{"compound": "In2Ga3P4Sb", "space_group": "R3m", "system": "-1.5% uniaxial strain along [11-20]", "method": "PBEsol", "energy relative to the unstrained structure [meV per atom]": 1.353, "σ (uniaxial, tension positive) [GPa]": -1.340}
{"compound": "Ga₅RhU", "space_group": "P4/mmm", "system": "uniaxially strained by +1.6% along [100]", "method": "PBEsol", "lowest optical phonon frequency at Γ (imaginary shown as negative) [1/cm]": 97.95}
{"compound": "Fe4CoPt3", "space_group": "P4/mmm", "method": "r2SCAN", "density of electronic states g(E) within roughly 0.2 eV on either side of the Fermi level [states/eV per atom]": 0.541, "spin polarisation in the vicinity of the Fermi level [%]": -54.38, "largest single-site spin moment (m_max) [μ_B]": 3.310}
{"compound": "Mg2In2O5", "space_group": "P63/mmc", "method": "r2SCAN", "a-axis lattice constant [Å]": 3.447, "length of lattice vector c [Å]": 22.65, "theoretical density [g/cm3]": 5.103, "average nearest-neighbor distance [Å]": 2.018}
{"compound": "BiCrO₃", "space_group": "Pm3̄m", "system": "same cell size and shape as TiBiO₃", "observed": "unstrained BiCrO3 (monoclinic distorted perovskite, C2/c): ordered moment 2.55 μB (powder, for Cr, neutron diffraction)", "method": "HSE06", "largest single-site spin moment (m_max) [μ_B]": 2.555}
{"compound": "Al₂TiLa₃O₉", "space_group": "P3̄m1", "method": "r2SCAN", "formation energy per atom [eV/atom]": -3.6}
{"compound": "Ga₂Cu₃Pt₂", "space_group": "R3m", "system": "uniaxially strained by -1.5% along [0001]", "method": "PBEsol", "density of electronic states g(E) within roughly 0.2 eV on either side of the Fermi level [states/eV per atom]": 0.400, "energy relative to the unstrained structure [meV per atom]": 2.044, "σ (uniaxial, tension positive) [GPa]": -3.182}
{"compound": "Zn₅FeZr₆", "space_group": "Immm", "method": "r2SCAN", "net spin moment [μB/atom]": 0.0}
{"compound": "Cu₉Pd₂Pt", "space_group": "P4/mmm", "system": "uniaxially strained by -2% along [100]", "method": "PET-OMat-S (machine-learned potential)", "energy relative to the unstrained structure [meV per atom]": 1.393, "σ (uniaxial, tension positive) [GPa]": -1.675}
{"compound": "CdMnSSe", "space_group": "Pmm2", "system": "spins alternating (110) planes", "method": "PBEsol", "theoretical density [g/cm3]": 4.891, "average nearest-neighbor distance [Å]": 2.457}
{"compound": "Al₄GaIn₃SbAs₇", "space_group": "Pm", "system": "+3.6% (100) biaxial strain", "method": "HSE06", "computed bandgap [eV]": 0.6}
{"compound": "Bi₂Ba₄Se", "space_group": "I4/mmm", "method": "mBEEF", "cell volume per atom [Å^3/atom]": 48}
{"compound": "ScTiO₃", "space_group": "Pm3̄m", "method": "r2SCAN", "remark": "without LO-TO splitting", "top zone-centre optical mode [1/cm]": 716}
{"compound": "Mo₂W₆Ta₃", "space_group": "C2/m", "method": "r2SCAN+rVV10", "density of electronic states g(E) within roughly 0.4 eV on either side of the Fermi level [states/eV per atom]": 0.417}
{"compound": "InCdLiTe₂Se", "space_group": "Cm", "method": "GW (G0W0 from HSE06)", "computed bandgap [eV]": 2.4}
{"compound": "CdLiCsSe₂", "space_group": "C2", "method": "HSE06", "cell volume per atom [Å^3/atom]": 29}
{"compound": "Pb₃MgS₂SeTe", "space_group": "I4mm", "system": "uniaxially strained by +0.8% along [110]", "method": "r2SCAN", "median energy of optical excitations [eV]": 3.277, "energy relative to the unstrained structure [meV per atom]": 0.319, "σ (uniaxial, tension positive) [GPa]": 0.472}
{"compound": "ZnSnPb₂S₄", "space_group": "Pm", "method": "LDA", "computed bandgap [eV]": 1.2}
{"compound": "Al₄CuIr₅", "space_group": "P4/mmm", "method": "optB88-vdW", "density of electronic states g(E) within roughly 0.2 eV on either side of the Fermi level [states/eV per atom]": 0.262}
{"compound": "Be₅Hg₃S₇Se", "space_group": "P3m1", "method": "B1WC", "computed bandgap [eV]": 1.4}
{"compound": "HgPb₂Se₃", "space_group": "Immm", "method": "MACE-MPA-0 (machine-learned potential)", "formation energy per atom [eV/atom]": -0.4}
{"compound": "Ti₃MgC", "space_group": "Pm3̄m", "method": "HSE06", "density of electronic states g(E) within roughly 0.2 eV on either side of the Fermi level [states/eV per atom]": 0.395}
{"compound": "MgAg2TiSe4", "space_group": "I-4", "method": "BEEF-vdW", "direction-averaged hole mass mh (harmonic mean) [m0]": 1.080, "shear modulus (VRH average) [GPa]": 10.30, "modulus of elasticity (Hill average) [GPa]": 28.57, "elastic constant C11 [GPa]": 53.08, "elastic constant C12 [GPa]": 36.53}
{"compound": "Sr2TeBr2", "space_group": "R-3m", "method": "rev-vdW-DF2", "remark": "without LO-TO splitting", "top zone-centre optical mode [1/cm]": 158}
{"compound": "CrO", "space_group": "P4₂/mmc", "system": "-2.4% (001) biaxial strain", "method": "TASK", "me* [m0]": 0.91}
{"compound": "Mg₂Cu₄SiGeS₈", "space_group": "Amm2", "method": "SevenNet-l3i5 (machine-learned potential)", "lowest optical phonon frequency at Γ (imaginary shown as negative) [1/cm]": 53.83}
{"compound": "Sc4CoPt2Pd", "space_group": "R-3m", "method": "MACE-MPA-0 (machine-learned potential)", "formation energy per atom [eV/atom]": -0.9}
{"compound": "Sn₃S₂Te₄", "space_group": "P3m1", "system": "uniaxially strained by +1.5% along [112̄0]", "method": "rev-vdW-DF2", "mean ε_trans [%]": -0.836}
{"compound": "C₄H₂₄Cl₂N₈NiO₈S₄", "space_group": "P1̄", "method": "rVV10", "remark": "doubtful", "direction-averaged hole mass mh (harmonic mean) [m0]": 7.038}
{"compound": "Ga₃CuAgNi₃", "space_group": "Pmm2", "system": "under an applied pressure of 4 GPa", "method": "PBEsol", "density of electronic states g(E) within roughly 0.2 eV on either side of the Fermi level [states/eV per atom]": 0.475}
{"compound": "WMoS3Se", "system": "sheet", "method": "revTPSS", "remark": "doubtful", "ionization potential (IP) [eV]": 5.9}
{"compound": "Al₃Co₄Ti", "space_group": "I4/mmm", "system": "under an applied pressure of 6 GPa", "method": "PBEsol", "computed bandgap [eV]": 0.0}